First-principles data

tantalum(IV) sulfide in R3̄m, 2D form, 3 layers; r²SCAN+rVV10; work function: 5.18 eV [experimental value: TaS2 (P63/mmc): work function 5.6 eV]
Mg2CdZn3S6 in P3m1, neutral Mg vacancy (site 2 of 2), 36-atom cell; GGA-PBE; mean outward shift of the defect site's first shell of neighbours: -0.035 Å; largest shift of a host atom: 0.080 Å
MgHf₂O₅(010) slab in Cmcm, 10.4 Å film; HSE06@PBE; theoretical band gap: 5.20 eV
CdAgAsO₄ in Cmcm; MACE-MPA-0 (machine-learned potential); shear modulus (Hill average): 25.02 GPa; Young's modulus (Hill average): 68.63 GPa; highest zone-centre vibration of the computed cell: 777.1 cm⁻¹